DFT results

## orthorhombic Si$_{2}$CGe (100) (#31), 9.9 Å film
PBE+D3 results
electron affinity: 4.48 eV

## rhombohedral ordered SnS$_{0.5}$Te$_{0.5}$ (#166), copper-for-tin substitution, 1 in 14
DFT-PBEsol results
substitution energy: 1.02 eV

## L11 PtPd (11$\bar{2}$0), 9.8 Å film
EAM (force field) results
surface energy: 2.21 J/m²

## hcp Al (10$\bar{1}$0) (#194), 12.4 Å film
revPBE results
surface energy: 0.79 J/m²
experiment: Al (Fm-3m): mean surface energy 0.98 J/m² (crystal-vapor)

## rhombohedral ordered In$_{0.5}$Al$_{0.5}$As$_{0.5}$Sb$_{0.5}$ (11$\bar{2}$0) (#160), 4.4 Å film
DFT-PBE results
electron affinity: 3.69 eV

## Si7CGe6 (P1), neutral Ge vacancy (site 2 of 6), 28-atom cell
DFT (LDA) results
mean outward shift of the defect site's first shell of neighbours: -0.567 Å
largest shift of a host atom: 1.994 Å

## Si3GeO8 (C2)
DFT-PBEsol results
mean electron mass: 0.62 electron masses

## monoclinic Mg$_{5}$HgSTe$_{5}$ (#8)
DFT-PBEsol results
lattice constant a: 16.47 Å
lattice constant b: 4.482 Å
lattice constant c: 10.61 Å
density: 4.361 g/cm³
mean distance to the nearest neighbour: 2.681 Å
β of the conventional cell: 105.3 °

## monoclinic Nb$_{4}$CN (010) (#11), 4.7 Å film
DFT-r2SCAN results
surface energy: 2.91 J/m²

## matlockite-type CaHBr, two-dimensional structure, 3 layers
PBE+D3(BJ) results
cleavage energy: 0.33 J/m²

## trigonal TiNb$_{2}$CN$_{2}$ (#164), lead-for-titanium substitution, 1 in 4
DFT-PBE results
density of states within about 0.4 eV of the Fermi level: 0.406 states/eV per atom

## rhombohedral ordered Si$_{0.5}$Sn$_{0.5}$ (0001) (#166), 6.9 Å film, hydrogen-capped
PBE+D3 results
electron affinity: 3.70 eV

## rhombohedral GaAlNAs (11$\bar{2}$0) (#160), 7.1 Å film
revPBE results
calculated smallest direct gap: 0.866 eV

## trigonal MgHg$_{2}$STe$_{2}$ (#156), antimony-for-magnesium substitution, 1 in 4
DFT-r2SCAN results
substitution energy: 3.32 eV

## tetragonal InPS$_{4}$ (#82), germanium-for-phosphorus substitution, 1 in 5
DFT-PBEsol results
remark: doubtful: it includes the strain energy of another functional's geometry
substitution energy: 1.20 eV

## orthorhombic WVO$_{4}$ (010) (#65), 6.9 Å film
DFT-PBE results
mean distance to the nearest neighbour: 1.940 Å
distance between the film's outermost nuclei: 6.441 Å
shortest distance between two atoms: 1.892 Å

## trigonal In$_{2}$GaN$_{3}$ (11$\bar{2}$0) (#156), 3.4 Å film
DFT-PBE results
electron affinity: 4.12 eV

## tetragonal BiOI (#129)
DFT (LDA) results
calculated widest gap near the Fermi level: 1.452 eV
calculated gap between filled and empty levels: 1.452 eV
experiment: band gap 1.79 eV (matlockite (PbFCl) type)

## NaSrAs (P-62m), (10-10) surface, 13.5 Å film
WC results
calculated band gap: 0.69 eV

## monoclinic GeC$_{3}$Si$_{6}$ (#8), neutral silicon-site vacancy (site 6 of 6), 30-atom cell, from the pure elements
PBE+D3 results
remark: doubtful: it includes the strain energy of another functional's geometry
defect formation energy: 1.29 eV

## orthorhombic MoGe$_{2}$
DFT-PBEsol results
lattice constant a: 6.323 Å
lattice constant b: 3.434 Å
lattice constant c: 8.550 Å
density: 8.630 g/cm³
mean distance to the nearest neighbour: 2.577 Å
shortest distance between two atoms: 2.533 Å
experiment: a = 6.343, b = 3.451, c = 8.582 Å (diffraction, on the paper's own axes); MoGe2 (β, MoSi2 type, I4/mmm): density 8.91 g/cm³ (calculated from X-ray cell)

## ZnCd5O6 (P31m)
HSE03 results
calculated band gap: 1.00 eV
experiment: ZnCd5O6 (alloy, Fm-3m): optical gap 2.88 eV (film, optical absorption)

## LaNiBN (P4/nmm), (100) surface, 5.6 Å film
DFT-r2SCAN results
density of states within about 0.2 eV of the Fermi level: 0.494 states/eV per atom

## GeSi3H, sheet
DFT-PBE results
ionization potential: 4.45 eV